First-principles data

Calculations on LaMoN3 (P21/m, monoclinic) (ε_biax = -2% in the (001) plane) with DFT-HSE06 yield a cell volume per atom of 16.4 A^3/atom.

Calculations on Y3SbO6 (R-3, rhombohedral) with DFT-r2SCAN yield an elastic stiffness coefficient c33 of 198.3 GPa, an elastic stiffness coefficient c44 of 53.82 GPa, a Hill-averaged Poisson ratio of 0.328, a speed of sound (longitudinal, polycrystalline) of 6.413 km/s, an aggregate shear-wave velocity VS of 3.247 km/s and a θD from the mean sound velocity of 437.7 K.

With DFT-HSE06, we obtain for ordered CdSe0.5Te0.5 (P3m1, trigonal) (+4.5% shear deformation between [0001] and [11-20]) a calculated smallest direct gap of 1.019 eV, a strain energy of 2.601 meV/atom and a shear stress component of 0.576 GPa.

With PET-OMat-S (machine-learned potential), we obtain for Ag2Zn3In3 (R32) a formation energy from the elements of 0.05 eV/atom.

With WC, we obtain for BaCdNH (P63mc) a calculated Eg of 1.02 eV.

With WC, we obtain for BaTeWO6 (P3, trigonal) an effective mass of electrons of 2.49 mₑ.

Calculations on TaPt3 (Pm-3m, cubic) with mBEEF yield a cell volume per atom of 15.1 A^3/atom. When TaPt3 (Pmmn) is measured, the volume is 15.39 Å³/atom (diffraction).

Calculations on UReB3 (P63/mmc) (+1.6% uniaxial strain along [11-20]) with optB86b-vdW yield a calculated Eg of 0.00 eV.

With M11, we obtain for orthorhombic-I HfO2 (Pbca) a calculated smallest direct gap of 11.98 eV. Experiment gives HfO2 (phase not stated) a smallest direct gap of 5.9 eV.

Calculations on NbRu5PtAl5 (I-4m2, tetragonal) with HSEsol+SOC yield an electronic DOS in a window of about ±0.4 eV centered on the Fermi energy of 0.251 states/eV per atom.

Calculations on ordered Al0.5Ga0.5Ni3 (P4/mmm, tetragonal) with DFT-r2SCAN yield a net spin moment of 0.23 μ_B/atom.

Calculations on TaNb2Cr2N5 (Imm2, orthorhombic) with r2SCAN+rVV10 yield an electronic DOS in a window of about ±0.2 eV centered on the Fermi energy of 0.413 states/eV per atom, a spin polarization P close to the Fermi level of 3.20 % and a maximum atom-resolved spin moment of 2.607 Bohr magnetons.

Calculations on Mg2ScVO6 (R3, rhombohedral) with DFT-PBEsol yield an effective mass of electrons of 3.26 mₑ.

With PET-OMAD-S (machine-learned potential), we obtain for WC-type RuB (+0.8% uniaxial strain parallel to [11-20]) a strain energy of 0.715 meV/atom and a longitudinal stress in uniaxial tension (+) or compression (−) of 3.026 GPa.

With rev-vdW-DF2, we obtain for ScGe3BiTe6 (R3m, rhombohedral) a calculated Eg of 0.00 eV.

Calculations on ordered Ge0.5Si0.5O2 (I41md, tetragonal) (ε_biax = -1.5% in the (001) plane) with BEEF-vdW yield a cell volume per atom of 8.7 A^3/atom.

Calculations on Cd2GeSe4 (Aem2, orthorhombic) with DFT-HSE06 yield a calculated Eg of 0.54 eV.

Calculations on Co2PdPtMn8 (C2/m, monoclinic) (cell parameters taken from Co2PdPtNi8) with DFT-HSE06 yield a calculated Eg of 0.00 eV.

Calculations on Ti5P6 (Cmmm, orthorhombic) with MACE-MPA-0 (machine-learned potential) yield a cell volume per atom of 15.5 A^3/atom.

Calculations on NbMoCo10 (R-3, rhombohedral) with DFT-PBEsol yield a formation energy from the elements of 0.01 eV/atom.

With PET-OMat-S (machine-learned potential), we obtain for FeAsO4 (C2, monoclinic) a modulus of rigidity (Hill average) of 13.89 GPa, an isotropic Young's modulus in the Voigt–Reuss–Hill (VRH) scheme of 32.21 GPa, a max. Γ phonon freq. (computed cell) of 896.5 cm-1, a Hill-averaged Poisson ratio of 0.160, a speed of sound (longitudinal, polycrystalline) of 3.450 km/s and an aggregate shear-wave velocity VS of 2.196 km/s.

With PBEsol+D3(BJ), we obtain for C7H16F3NO3S (P-1) (at 2 GPa) a calculated smallest direct gap of 6.487 eV.

With SevenNet-l3i5 (machine-learned potential), we obtain for Cr4TiSe8 (P-3m1, trigonal) (remark: without LO-TO splitting) a highest optical phonon frequency at Γ of 295 cm-1.

Calculations on Ti2Co3Ni2Al3 (P4mm, tetragonal) with PET-OMat-S (machine-learned potential) yield a cell volume per atom of 12.4 A^3/atom.

Calculations on Ni8N (Fm-3m, cubic) (+1% uniaxial strain parallel to [001]) with DFT (LDA) yield a net spin moment of 0.23 μ_B/atom.

Calculations on Zn2Cd2SeTe3 (Amm2, orthorhombic) with MACE-MPA-0 (machine-learned potential) yield a bulk modulus B of 42 GPa.

With DFT-PBEsol, we obtain for Pr2Zr2O5S2 (I4/mmm, tetragonal) (+3% biaxial strain in (001), no Poisson relaxation) a maximum atom-resolved spin moment of 1.916 Bohr magnetons, a strain energy of 25.14 meV/atom and an average in-plane normal stress (+ tensile, − compressive) of 7.739 GPa.

With DFT-r2SCAN, we obtain for TiAu4 (Pnma, orthorhombic) (ε_biax = +0.75% in the (001) plane) a lattice constant a of 5.018 Å, a b of 4.852 Å, a lattice constant c of 14.08 Å, a crystal density of 16.19 g/cm^3, a mean nearest-neighbour (NN) spacing of 2.775 Å and a minimum distance from Au to its nearest neighbors of 2.761 Å.

Calculations on Fe3Al2Si (P-3m1) (+1% biaxial strain in the (0001) plane) with DFT-PBEsol yield a lattice constant a of 3.993 Å, a lattice constant c of 4.832 Å, a crystal density of 6.213 g/cm^3, a mean nearest-neighbour (NN) spacing of 2.404 Å, a minimum distance from Si to its nearest neighbors of 2.416 Å and a longest Si–X distance (X = first-shell neighbor) of 2.423 Å.

Calculations on VS2H (R3m) (+1% uniaxial strain along [1-100]) with GW (G0W0@HSE06) yield a calculated Eg of 1.93 eV.

With r2SCAN+D4, we obtain for C10H4Br2N4S4 (P21/c, monoclinic) (under 4 GPa pressure) a cell volume per atom of 12.6 A^3/atom. Experiment gives C10H4Br2N4S4 (P21/c) at ambient pressure a volume of 15.41 Å³/atom (296 K, diffraction).

Calculations on AgP3O8 (C2/m, monoclinic) with DD-r2SCANH yield a calculated Eg of 6.76 eV.